HSE06@PBE run on indium gallium aluminum nitride (In₄GaAlN₆) (P3m1) finished: calculated smallest direct gap = 1.349 eV
HSE06@PBE run on SiO2 (P6222), +1.6% biaxial strain in the (11-20) plane finished: calculated smallest direct gap = 7.431 eV; vs lab value: unstrained SiO2 (P42/mnm): optical gap = 8.75 eV (single crystal, 290 K, optical absorption threshold)
AM05 run on ZrSiC2 (P3m1) finished: calculated smallest direct gap = 1.054 eV
DFT (PBE) run on ordered Ca₀.₂₅Ba₀.₇₅O₂ (R3̄) finished: calculated smallest direct gap = 2.301 eV
DFT (PBE) run on Al7P4As3 (R3m), R3m order with 43% unlike pairs finished: calculated smallest direct gap = 2.186 eV
HSEsol run on Pt₂S₄SeSn₂Te₃, sheet (remark: doubtful: the gap is so narrow that the bands may be crossed or inverted) finished: calculated smallest direct gap = 0.140 eV
HSE06@PBE run on Zn2AsBr (P2), -0.8% biaxial strain in the (001) plane finished: calculated smallest direct gap = 1.221 eV
HSE06 hybrid DFT run on CSi (P3m1) finished: calculated smallest direct gap = 3.923 eV; vs lab value: CSi (3C, F-43m): smallest direct gap = 6.0 eV (298 K)
HSE06@PBE run on W3MoO12 (Cm), at 2.5 GPa finished: calculated smallest direct gap = 2.764 eV
HSE06@PBE run on Li2TaSbO6 (R3) finished: calculated smallest direct gap = 5.508 eV
DFT (PBE) run on lithium cadmium niobium oxide (Li₂CdNb₂O₇) (I4/mmm), on the lattice of Li2SrNb2O7 finished: calculated smallest direct gap = 2.194 eV
rev-vdW-DF2 run on h-BN (P63/mmc), +1.5% biaxial strain in the (0001) plane finished: calculated smallest direct gap = 3.443 eV; vs lab value: BN (hexagonal (layered), P63/mmc): smallest direct gap = 6.42 eV (film, 300 K, photocurrent excitation spectroscopy)
RPBE run on FSbSr₂ (P4/mmm) (remark: doubtful: the gap is so narrow that the bands may be crossed or inverted) finished: calculated smallest direct gap = 0.092 eV
PBE0@PBE run on Sn5MgO6 (P4mm) finished: calculated smallest direct gap = 2.651 eV
LAK run on Al₃B₅N₈ (C2) finished: calculated smallest direct gap = 3.774 eV
PBE0 run on ordered Si₀.₅Ge₀.₃₇₅Sn₀.₁₂₅ (Cm), +2.4% uniaxial strain along [010] finished: calculated smallest direct gap = 1.431 eV
HSE06@PBE run on O₆SeSn₃ (P1̄), +1.6% biaxial strain in the (001) plane finished: calculated smallest direct gap = 2.847 eV
HSE06@PBE run on lithium silver chloride (Li₅AgCl₆) (P3̄m1), -1.5% uniaxial strain along [1-100] finished: calculated smallest direct gap = 5.051 eV
r2SCAN meta-GGA run on magnesium cadmium zinc oxide (Mg₄CdZnO₆) (P2/m), at 4 GPa finished: calculated smallest direct gap = 3.412 eV
DFT (PBEsol) run on SrHfO3 (R3m), at 5 GPa finished: calculated smallest direct gap = 4.150 eV; vs lab value: SrHfO3 (Pnma): band gap = 6.1 eV (film, spectroscopic ellipsometry)
PBE0 run on ordered In₀.₅Al₀.₅Sb (P4̄m2), +1.6% uniaxial strain along [001] finished: calculated smallest direct gap = 1.877 eV
HSE06@PBE run on lithium tantalum niobium oxide (Li₂TaNbO₆) (R3̄), +2% uniaxial strain along [1-100] finished: calculated smallest direct gap = 4.860 eV
DFT (PBEsol) run on 15R-ZnS (R3m), at 9 GPa finished: calculated smallest direct gap = 2.522 eV; vs lab value: ZnS (sphalerite, F-43m) at ambient pressure: band gap = 3.6 eV
GW (G0W0@PBE) run on B1 FNa finished: calculated smallest direct gap = 10.84 eV; vs lab value: band gap = 12.0 eV (298 K, approximate value)
HSE06@PBE run on SnPbBr4 (P2/m) finished: calculated smallest direct gap = 2.885 eV
HSE03 run on yttrium indium aluminum oxide (YInAl₆O₁₂) (P1) finished: calculated smallest direct gap = 5.125 eV
PBEsol+D3 run on Sb₂Se₃ (Pnma), -0.75% biaxial strain in the (100) plane finished: calculated smallest direct gap = 0.822 eV; vs lab value: unstrained Sb2Se3 (Pnma): smallest direct gap = 1.22 eV
HSE06@PBE run on ordered Hf₀.₅Zr₀.₅O₂ (Pc), +2.25% uniaxial strain along [001], other dimensions held finished: calculated smallest direct gap = 5.811 eV
vdW-DF-cx run on ordered Ge₀.₂₅Si₀.₇₅O₂ (C2) finished: calculated smallest direct gap = 4.881 eV
GW (G0W0@PBE) run on MgO (P42/mnm) finished: calculated smallest direct gap = 5.903 eV; vs lab value: MgO (Fm-3m): band gap = 7.77 eV
DFT (PBEsol) run on cadmium zinc oxide (CdZn₂O₃) (Imm2), +3% biaxial strain in the (001) plane, other dimensions held (remark: doubtful: the gap is so narrow that the bands may be crossed or inverted) finished: calculated smallest direct gap = 0.043 eV
DFT-LDA run on As₂Br₂GaTa (Pm), at 1.5 GPa finished: calculated smallest direct gap = 0.679 eV